DFT results

When a CaOHCl(10-10) slab (space group P6_3mc) is calculated with r2SCAN+rVV10, the surface formation energy is 0.57 J/m².

We ran DFT (r2SCAN) on GaPtSr (space group Pnma) (non-spin-polarized) and found that its ρ_calc is 8.92 g/cm3, its cohesive energy E_c is 4.31 eV atom⁻¹ and its N(E_F) is 0.767 per eV per atom.

We ran DFT (r2SCAN) on PtSm2Ge2 (space group C2/m) (remark: 4f moments left out; the magnetic order is undecided) and found that its largest local moment is 0.07 μ_B, its μ_0M_s is 0.02 T, its magnitude of the spin polarization at the Fermi level is 30 % and its min(E_non-FM) − E_FM is 2 meV per magnetic atom.

We ran DFT (r2SCAN) on body-centered cubic Ag3PO4 and found that its cell volume per atom is 13.6 Å3/atom. In the lab, Ag3PO4 (P-43n) shows a volume of 13.68 Å³/atom (diffraction).

When CaGe (space group Cmcm) is calculated with derived from r2SCAN and from the RPA on formation and cohesion (on r2SCAN's orbitals), the RPA correction to the DFT formation energy is 0.11 eV atom⁻¹.

When Si5O25P6 (space group R-3) is calculated with hybrid DFT (HSE06), the computed E_gap is 7.89 eV.

When Sn2InNi3 (space group P6/mmm) (u: 4.5, double counting: fixed, bands: pbesol, kelvin: 600) is calculated with PBEsol+DMFT at 600 K with U = 4.5 eV and a fixed double counting, the relative DMFT spectral weight of the magnetic ions at the poorer gap edge (taken as 0 for no gap or a gap set by a wide band) is 0.00 %.

We ran DD-RSH-CAM with spin-orbit coupling on ZnAgLaAs2 (space group P2/m) and found that its computed E_gap is 0.34 eV.

We ran r2SCAN+rVV10 on InPd2La (space group P6_3/mmc) and found that its E_form is -0.84 eV atom⁻¹.

We ran r2SCAN+rVV10 on GeSb4Po7 (space group P-3m1) and found that its E_form is -0.02 eV atom⁻¹.

We ran DFT (r2SCAN) on Th4NSe3 (space group Cmmm) and found that its net spin moment is 0.00 μB per atom.

We ran hybrid DFT (HSE06) on CdLi4O3 (space group Imm2) and found that its computed E_g (direct) is 3.36 eV.

We ran r2SCAN+U on Ni9CuO10 (space group P-1) (remark: the magnetic order is undecided) and found that its net spin moment is 0.05 μB per atom.

When CoMn7 (space group Im-3m) is calculated with DFT (r2SCAN), the cell volume per atom is 13.9 Å3/atom.

We ran DFT (r2SCAN) on NiTh2C (space group Cmcm) and found that its net spin moment is 0.00 μB per atom.

When Sn3MnNa2O8 (space group R3m) is calculated with hybrid DFT (HSE06), the HSE06 Young's modulus is 85 GPa, the modulus of elasticity in shear is 32 GPa, the modulus of volume elasticity is 75 GPa and the speed of longitudinal sound waves is 4.912 km s⁻¹.

We ran r2SCAN+rVV10 on the (01-13) surface of CdI2-type MgI2 (space group P-3m1) and found that its surface formation energy is 0.20 J/m².

We ran hybrid DFT (HSE06) on La3SbO3 (space group C2/m) and found that its E_form is -2.97 eV atom⁻¹.

We ran the RPA on formation and cohesion (on r2SCAN's orbitals) on Na3BeH5 (space group I4/mcm) and found that its E_coh (RPA) is 2.30 eV atom⁻¹ and its formation energy in the random phase approximation is -0.32 eV atom⁻¹.

When Co3ZnB2 (space group C2/m) is calculated with DFT (r2SCAN), the largest local moment is 1.10 μ_B, the μ_0M_s is 0.00 T, the magnitude of the spin polarization at the Fermi level is 0.00 % and the min(E_non-FM) − E_FM is -22 meV per magnetic atom.

We ran DFT (r2SCAN) on Sr2MgWO6 (space group Fm-3m) (no spin) and found that its B_0 is 148 GPa.

We ran DFT (r2SCAN) on SnMg2GeP4 (space group I-4) and found that its ρ_calc is 3.21 g/cm3, its E_hull (compound itself excluded from the hull) is 7 meV/atom and its cohesive energy E_c is 3.42 eV atom⁻¹.

When V25O32 (space group P1) is calculated with r2SCAN+U, the largest local moment is 2.12 μ_B, the μ_0M_s is 0.00 T and the min(E_non-FM) − E_FM is -125 meV per magnetic atom.

When CrTlO3 (space group Pnma) is calculated with hybrid DFT (HSE06), the computed E_gap is 1.33 eV.

We ran DFT (r2SCAN) on Ni7Fe (space group P4/mmm) and found that its ρ_calc is 9.08 g/cm3, its E_hull (compound itself excluded from the hull) is 12 meV/atom, its cohesive energy E_c is 4.71 eV atom⁻¹ and its N(E_F) is 1.02 per eV per atom.

When MgCo4Te4O12Cl2 (space group C2/c) is calculated with the RPA on the spins' coupling (on r2SCAN+U's orbitals) (remark: too small to rank the orders), the E_AFM − E_FM (RPA) is -4 meV per magnetic atom.

We ran DFT (r2SCAN) on MnZnCdTe3 (space group Imm2) and found that its largest local moment is 4.35 μ_B, its μ_0M_s is 0.00 T and its min(E_non-FM) − E_FM is -57 meV per magnetic atom.

We ran r2SCAN+rVV10 on a SnPb4Se5(10-14) slab (space group R-3m) and found that its surface formation energy is 0.43 J/m².

We ran DFT (r2SCAN) on Mn3Si (space group Fm-3m) and found that its cell volume per atom is 11.2 Å3/atom. Experiment gives it a volume of 11.67 Å³/atom (diffraction).

When Ba2CuTeO6 (space group I4/mmm) is calculated with r2SCANh, the E_form is -2.02 eV atom⁻¹.

We ran DFT (r2SCAN) on a SnIrLa(10-10) slab (space group P-62m) and found that its surface formation energy is 1.14 J/m².

We ran DFT (r2SCAN) on the (001) surface of RhSbAs (space group P21/c) and found that its surface formation energy is 1.10 J/m².